Computed values

PdNiSi<sub>2</sub> (Pmn2<sub>1</sub>) by LDA -> computed band gap 0.00 eV
orthorhombic CaHfO<sub>3</sub> (Pnma), under biaxial strain of +0.5% in the (100) plane by PET-OMat-S (machine-learned potential) -> average volume per atom 13.0 Å³ per atom
Co<sub>4</sub>NiSi<sub>10</sub> (Immm) by LDA -> near-Fermi-level density of states (DOS, window half-width ≈ 0.4 eV) 0.296 states/eV per atom
K2CuSb (Cmcm) by PET-OMAD-S (machine-learned potential) -> lowest optical phonon frequency at Γ (imaginary shown as negative) -32.38 cm⁻¹
Co3Cu2 (Immm), +0.8% uniaxial strain along [100] by MEAM (force field) -> average volume per atom 11.6 Å³ per atom
1T-HfS<sub>2</sub>, under biaxial strain of +1.6% in the (0001) plane by PBE+D3(BJ) -> average volume per atom 22.1 Å³ per atom
ordered Cd<sub>0.5</sub>Hg<sub>0.5</sub>S (P3m1), (0001) biaxial strain, ε<sub>∥</sub> = +1.5%, ε<sub>⊥</sub> = 0 by LDA -> lowest optical phonon frequency at Γ (imaginary shown as negative) 33.11 cm⁻¹
Sr2OCl2 (Cmmm) by mBJ (remark: doubtful) -> hole effective mass m<sub>h</sub>* harmonically averaged over directions 3.617 mₑ
ZrTe<sub>2</sub>, two-dimensional crystal, +0.5% uniaxial strain along the shortest lattice vector by MS2 -> WF 5.00 eV
CoAuCu2Sn4 (P3m1) by SevenNet-l3i5 (machine-learned potential) -> heat of formation -0.06 eV per atom
Pb<sub>3</sub>SnRu<sub>2</sub>O<sub>9</sub> (P4/mmm), under biaxial strain of +2% in the (100) plane by PBEsol -> near-Fermi-level density of states (DOS, window half-width ≈ 0.4 eV) 0.405 states/eV per atom, spin polarization around the Fermi energy -14.14 %, largest single-site spin moment (m<sub>max</sub>) 0.931 μB, E(ε) − E(0) 10.43 meV per atom, average in-plane normal stress (+ tensile, − compressive) 6.123 GPa
K<sub>4</sub>ZnP<sub>2</sub> (R-3m), under biaxial strain of -0.5% in the (0001) plane by PBEsol -> lowest optical phonon frequency at Γ (imaginary shown as negative) 53.36 cm⁻¹
fcc Cu by LDA -> average volume per atom 10.9 Å³ per atom; vs experimental value: volume = 11.81 Å³/atom (diffraction)
α-B, (10-10) biaxial strain, ε<sub>∥</sub> = -2.4%, ε<sub>⊥</sub> = 0 by PBEsol (remark: without LO-TO splitting) -> highest-frequency Γ mode without LO–TO splitting 1261 cm⁻¹
FeB-type TiB, under biaxial strain of +1% in the (001) plane by PBEsol -> a 6.121 Å, lattice constant b 3.064 Å, c lattice constant 4.511 Å, theoretical density 4.606 g/cm^3, average nearest-neighbor distance 2.081 Å, shortest Ti–neighbor distance in the first coordination shell 2.344 Å; vs experimental value: TiB (Pnma): a = 6.14, b = 3.06, c = 4.57 Å (polycrystal, Debye-Scherrer X-ray powder diffraction, on the paper's own axes); unstrained TiB (Pnma): density = 4.5 g/cm³
SiC (P3m1), +3% uniaxial strain along [0001] by HSE06@PBE -> computed minimum direct energy gap 3.908 eV; vs experimental value: unstrained SiC (3C, F-43m): smallest direct gap = 6.0 eV (298 K)
Th<sub>2</sub>FeN<sub>3</sub> (Immm) by r2SCAN -> near-Fermi-level density of states (DOS, window half-width ≈ 0.4 eV) 0.391 states/eV per atom
Si<sub>3</sub>GeN<sub>4</sub>SeO (P1) by r2SCAN -> a 4.888 Å, lattice constant b 5.531 Å, c lattice constant 5.556 Å, theoretical density 3.922 g/cm^3, average nearest-neighbor distance 1.765 Å, shortest Se–neighbor distance in the first coordination shell 2.234 Å
ordered Ga<sub>1.5</sub>Al<sub>0.5</sub>O<sub>3</sub> (Cm), uniaxially strained by -0.8% along [010] by GLLB-SC -> computed band gap 4.80 eV; vs experimental value: Ga1.5Al0.5O3 (alloy, monoclinic beta, C2/m): band gap = 5.15 eV (film, XPS energy loss onset)
InAsAl<sub>2</sub>N<sub>4</sub> (P-42m) by SevenNet-0 (machine-learned potential) -> heat of formation -0.44 eV per atom
scheelite-type YVO4 (I41/a) by r2SCAN (remark: doubtful) -> average electron effective mass 3.24 mₑ
InLiO (P-42m) by PBEsol -> computed band gap 0.00 eV
2H-WSe2 (P63/mmc), -3.6% biaxial strain in the (0001) plane by LDA -> E(ε) − E(0) 43.52 meV per atom, average in-plane normal stress (+ tensile, − compressive) -10.26 GPa
CuZr (Pm-3m), +2% biaxial strain in the (111) plane, other dimensions held by PBEsol -> average nearest-neighbor distance 2.794 Å, shortest Cu–neighbor distance in the first coordination shell 2.794 Å, longest Cu bond length in the first coordination shell 2.844 Å